HSE06 hybrid DFT gives the lithium tantalum oxide Li<sub>7</sub>TaO<sub>6</sub> [R3, no. 146] a calculated widest gap near the Fermi level of 6.184 eV and a calculated gap between filled and empty levels of 6.184 eV.

BLYP predicts that Ca<sub>2</sub>ZnGa<sub>4</sub>Al<sub>3</sub> intermetallic [C222, no. 21] has a density of states within about 0.4 eV of the Fermi level of 0.229 states/eV per atom.

PET-MAD-S 1.6 (machine-learned potential) gives the (11-20) facet of BaCa<sub>2</sub>Zn<sub>2</sub>Ga<sub>2</sub> intermetallic [R-3m, no. 166] (11.4 Å film) a surface energy of 0.80 J/m².

HSE06 hybrid DFT gives the (1 0 0) facet of AgInGeO<sub>4</sub> [I-4, no. 82] (5.4 Å film) a calculated band gap of 2.27 eV.

r2SCAN meta-GGA predicts that a (10-10) film of Sc3Ru2NiSn3 (about 13 Å thick (on the ordered crystal's own axes), with Lu for the outermost Sc) has a work function of 3.71 eV.

r2SCAN meta-GGA gives L12 CrPd<sub>3</sub> a lattice constant a of 3.894 Å.

PET-OMAD-S (machine-learned potential) gives a neutral Mg interstitial in MgPt6Bi [P4/mmm] (32-atom cell, from the pure elements) a formation energy of 2.60 eV.

HSE06 hybrid DFT gives the (11-20) facet of calcium bismuth antimonide Ca<sub>2</sub>BiSb [R3m, no. 160] (9.8 Å film) a calculated smallest direct gap of 0.254 eV.

DFT-LDA gives a (0001) film of Sc<sub>4</sub>Co<sub>2</sub>Au intermetallic (about 14 Å thick (on the ordered crystal's own axes)) a work function of 2.92 eV.

DD-r²SCANH predicts that Cs2SnCl4Br2 [I4/mmm] has a calculated gap between filled and empty levels of 4.973 eV.

DFT (PBEsol) gives TaPd<sub>9</sub>InGa intermetallic [I4/mmm, no. 139] a density of states within about 0.4 eV of the Fermi level of 0.440 states/eV per atom and an energy of mixing from TaPd9Ga2 and TaPd9In2 in the I4/mmm structure of 2.554 meV/atom.

DFT (PBEsol) predicts that the B<sub>C</sub> defect (site 1 of 3) in Hf<sub>5</sub>TiC<sub>3</sub>N<sub>3</sub> [P3m1, no. 156] (1 in 9) has a substitution energy of 0.87 eV.

r2SCAN meta-GGA predicts that P substituting for As in Ti2NiAs [P-1] (1 in 8) has a lattice constant a of 3.555 Å, a lattice constant b of 4.979 Å, a lattice constant c of 7.069 Å, a mean distance from the doped site to its 9 nearest neighbours of 2.523 Å and a change in volume per atom of -0.846 %.

r²SCAN+SOC predicts that the (1 0 0) facet of La<sub>3</sub>Pd<sub>2</sub>Si<sub>2</sub>N<sub>3</sub> [I4/mmm, no. 139] (5.8 Å film) has a work function of 2.72 eV.

HSE12s predicts that substitutional vanadium on the Hf site in dihafnium sulfide (Hf<sub>2</sub>S) [P6<sub>3</sub>/mmc, no. 194] (1 in 16) has a density of states within about 0.4 eV of the Fermi level of 0.258 states/eV per atom, a spin polarisation near the Fermi level of 2.35 %, a net spin moment of the cell of 2.717 μB and a largest spin moment on one atom of 2.441 μB.

DFT (PBEsol) predicts that HfMn<sub>2</sub> intermetallic [P6<sub>3</sub>/mmc, no. 194] has a formation energy of -0.30 eV per atom. In experiments on it, the formation enthalpy is -60.9 kJ/mol (powder, high-temperature direct synthesis calorimetry).

HISS predicts that the Ta<sub>Hf</sub>[0] defect (next to 4 C and 2 N) in Hf<sub>2</sub>Ta<sub>2</sub>C<sub>3</sub>N [Pmmm, no. 47] (32-atom cell) has a density of states within about 0.4 eV of the Fermi level of 0.206 states/eV per atom.

HSE06 hybrid DFT predicts that the Cu<sub>Zr</sub>[0] defect in ZrAuCu<sub>4</sub> intermetallic [F-43m, no. 216] (24-atom cell, from the pure elements) (remark: doubtful: it includes the strain energy of another functional's geometry) has a formation energy of 2.19 eV.

HSE06 hybrid DFT gives the Au<sub>Nb</sub> defect (11-fold site) in pentaniobium trisilicide (Nb<sub>5</sub>Si<sub>3</sub>) [I4/mcm, no. 140] (10% Au) a density of states within about 0.4 eV of the Fermi level of 0.335 states/eV per atom.

r²SCAN+D3(BJ) predicts that Sb substituting for As in Pa3As4 [I-43d] (1 in 16) has a density of states within about 0.4 eV of the Fermi level of 1.643 states/eV per atom.

PBEsol+DMFT gives the potassium nickel telluride K<sub>2</sub>NiTe<sub>2</sub> [C2/m, no. 12] a calculated band gap of 0.46 eV.

DFT (PBEsol) gives the V<sub>Ba</sub>[0] defect (site 1 of 2) in barium yttrium molybdenum oxide Ba<sub>3</sub>Y<sub>2</sub>MoO<sub>9</sub> [P-3m1, no. 164] (30-atom cell, from the pure elements) a formation energy of 8.56 eV.

r²SCAN+D3(BJ)-ATM gives the (0 0 1) facet of YZr<sub>5</sub>In<sub>6</sub> intermetallic [Immm, no. 71] (13.4 Å film) a density of states within about 0.2 eV of the Fermi level of 0.808 states/eV per atom.

rev-vdW-DF2 predicts that Zr<sub>3</sub>S<sub>3</sub>Se<sub>2</sub>Te [Cm, no. 8] has a density of states within about 0.2 eV of the Fermi level of 0.155 states/eV per atom.